{"compound": "Zn2SSe", "space_group": "P3m1, #156", "system": "+2% (0001) biaxial strain, out-of-plane dimension fixed", "method": "GGA-PBE", "remark": "without LO-TO splitting", "highest Γ-point phonon frequency [cm-1]": 276}
{"compound": "ReWO6", "system": "2D sheet, +4.8% in-plane biaxial strain", "method": "PET-MAD-S 1.6 (machine-learned potential)", "remark": "without LO-TO splitting", "highest Γ-point phonon frequency [cm-1]": 1066}
{"compound": "LaPd2Ge2", "space_group": "I4/mmm", "method": "GGA-PBE", "remark": "without LO-TO splitting", "highest Γ-point phonon frequency [cm-1]": 215}
{"compound": "t-zirconia", "system": "uniaxial ε_[100] = +1.6%, ε_⊥ = 0", "method": "GGA-PBEsol", "remark": "without LO-TO splitting", "highest Γ-point phonon frequency [cm-1]": 633, "observed": "unstrained ZrO2 (tetragonal, P42/nmc): highest zone-centre phonon 648 cm⁻¹ (powder, Raman spectroscopy)"}
{"compound": "wurtzite indium arsenide", "space_group": "P63mc, #186", "method": "GGA-PBE", "remark": "without LO-TO splitting", "highest Γ-point phonon frequency [cm-1]": 203, "observed": "InAs (P63mc): highest zone-centre phonon 217.2 cm⁻¹ (nanostructure, 78 K, Raman scattering)"}
{"compound": "rocksalt titanium nitride", "method": "GGA-PBEsol", "remark": "without LO-TO splitting", "highest Γ-point phonon frequency [cm-1]": 534}
{"compound": "AlGaIn2N4", "space_group": "P21, #4", "system": "+4.5% shear deformation between [100] and [010]", "method": "GFN1-xTB (tight binding)", "remark": "without LO-TO splitting", "highest Γ-point phonon frequency [cm-1]": 493}
{"compound": "Ge3Si5", "space_group": "Cm, #8", "system": "uniaxially strained by +0.75% along [100]", "method": "GGA-PBEsol", "remark": "without LO-TO splitting", "highest Γ-point phonon frequency [cm-1]": 486}
{"compound": "Ga2Sc2YN5", "space_group": "R3m, #160", "method": "MACE-MPA-0 (machine-learned potential)", "remark": "without LO-TO splitting", "highest Γ-point phonon frequency [cm-1]": 607}
{"compound": "CoBrCl", "system": "2D sheet", "method": "GGA-PBEsol", "remark": "without LO-TO splitting", "highest Γ-point phonon frequency [cm-1]": 252}
{"compound": "rocksalt zinc oxide", "space_group": "Fm-3m, #225", "method": "GGA-PBE", "remark": "without LO-TO splitting", "highest Γ-point phonon frequency [cm-1]": 210, "observed": "ZnO (P63mc): highest zone-centre phonon 551.7 cm⁻¹ (single crystal, 10 K, inelastic neutron scattering)"}
{"compound": "Hg4Te2SeS", "space_group": "Cm", "method": "PET-OMAD-S (machine-learned potential)", "remark": "without LO-TO splitting", "highest Γ-point phonon frequency [cm-1]": 305}